First-principles data

Ca2TiO4 (space group I4/mmm) | HSE06 | average volume per atom 12.4 Å3/atom
NiSi2 (space group Fm-3m), +1% biaxial strain in the (001) plane | r2SCAN | average volume per atom 13.1 Å3/atom; vs experiment: unstrained NiSi2 (Fm-3m): volume 13.17 Å³/atom (diffraction)
CuCNS (space group P63mc) | r2SCAN | average volume per atom 16.9 Å3/atom; vs experiment: CuCNS (Pbca): volume 16.53 Å³/atom (diffraction)
CaSrBa2Te4 (space group Cmmm) | PBEsol+D3(BJ)-ATM | average volume per atom 36.5 Å3/atom
rock-salt NaCl (space group Fm-3m), +1.6% biaxial strain in the (110) plane | LDA | average volume per atom 21.0 Å3/atom; vs experiment: unstrained NaCl (Fm-3m): volume 22.19 Å³/atom (diffraction)
Zn3CdO4 (space group P-4m2) | PBEsol | average volume per atom 12.7 Å3/atom
Sn2HfGeP4 (space group Cm) | PET-MAD-S 1.6 (machine-learned potential) | average volume per atom 26.6 Å3/atom
Nb2BSb (space group P63/mmc) | MS-PBEl | average volume per atom 16.3 Å3/atom
PtGeS (space group P213) | PBEsol0 | average volume per atom 16.5 Å3/atom
lanthanum sesquiselenide (space group R-3c) | MACE-MPA-0+D3(BJ) (machine-learned potential) | average volume per atom 32.4 Å3/atom
CdMgSSe (space group P3m1), +3% biaxial strain in the (0001) plane | LDA | average volume per atom 25.9 Å3/atom
TlCu3S2 (space group C2/m) | PBEsol | average volume per atom 17.2 Å3/atom
Ca2MgNP (space group P4/mmm) | HSE06 | average volume per atom 18.6 Å3/atom
Al3Cu4Ti (space group I4/mmm) | r2SCAN | average volume per atom 13.2 Å3/atom
ZnTi3N2 (space group P63/mmc) | LDA | average volume per atom 11.4 Å3/atom
Na4InI5 (space group Immm) | PBEsol | average volume per atom 34.5 Å3/atom
AlGa3Ba (space group I4mm) | WC | average volume per atom 22.4 Å3/atom
CsClF6 (space group R-3), +1.6% biaxial strain in the (0001) plane | LDA | average volume per atom 15.8 Å3/atom
LaMg3 (space group P63/mmc) | PET-MAD-S 1.6 (machine-learned potential) | average volume per atom 27.3 Å3/atom; vs experiment: LaMg3 (Fm-3m): volume 26.16 Å³/atom (diffraction)
HfHgTe2 (space group R-3m) | PET-OMAD-S (machine-learned potential) | average volume per atom 33.8 Å3/atom
AlCd3ScO6 (space group R3m), at 12 GPa | r2SCANh | average volume per atom 12.3 Å3/atom
PtPO2F6 (space group Cmmm) | r2SCAN+D3(BJ) | average volume per atom 12.7 Å3/atom
Pb2Ge3C (space group Cm) | PET-OMAD-S (machine-learned potential) | average volume per atom 23.8 Å3/atom
ilmenite nickel(II) titanate (space group R-3) | r2SCAN+rVV10 (remark: not the ground state) | average volume per atom 9.9 Å3/atom; vs experiment: volume 10.11 Å³/atom (diffraction)
Fe7Mn (space group Fm-3m) | TM | average volume per atom 11.9 Å3/atom
Al2GaInN4 (space group R3m), -3.6% biaxial strain in the (0001) plane | PET-OMAD-S (machine-learned potential) | average volume per atom 11.3 Å3/atom
RuIn3 (space group P42/mnm) | PET-OMAD-S+D3(BJ) (machine-learned potential) | average volume per atom 21.3 Å3/atom
Pb2GeSn (space group Pmm2), at 4.5 GPa | HSE06 | average volume per atom 31.9 Å3/atom
GaCaP (space group P4/nmm) | SevenNet-l3i5 (machine-learned potential) | average volume per atom 23.1 Å3/atom
CoMn2Ge (space group F-43m), -1% biaxial strain in the (001) plane | LDA | average volume per atom 10.9 Å3/atom
AlGa2BP4 (space group Amm2), -4.5% uniaxial strain along [010] | MACE-MPA-0 (machine-learned potential) | average volume per atom 18.1 Å3/atom
CuNiTe (space group F-43m), -3% biaxial strain in the (001) plane | rMS-RPBEl | average volume per atom 16.1 Å3/atom